Calculated properties

We ran rVV10 on CaMgZn2Cd in I-4m2 and found that its DOS near E_F (about ±0.2 eV) is 0.517 states/eV per atom.
When D019 Fe₃Sn (biaxially strained by +2.4% in the (0001) plane) is calculated with GGA-PBEsol, the mean atomic volume is 13.6 Å³/atom. When unstrained Fe3Sn (P63/mmc) is measured, the volume is 13.98 Å³/atom (diffraction).
When CaTaO3 in P4/mbm is calculated with N12, the bulk modulus K is 182 GPa.
We ran LDA on PbSnSeTe in No. 38 and found that its mean atomic volume is 28.0 Å³/atom.